Calculated properties

crystal, symmetry, case, method, calculated energy gap [eV], lab value
tetragonal Pb2ZrTiO6 (PZT 50/50), P4mm, -, GW (G0W0@PBE), 2.9, -
rhombohedral AsAlO3, R3m, P = 4.5 GPa, PBE, 3.7, -
trigonal GaInN2, P3m1, -, GLLB-SC, 0.9, "In0.5Ga0.5N (alloy, wurtzite, P63mc): band gap = 1.75 eV (film, 295 K, optical absorption)"
trigonal GaAlN2, P3m1, -, GLLB-SC, 4.4, -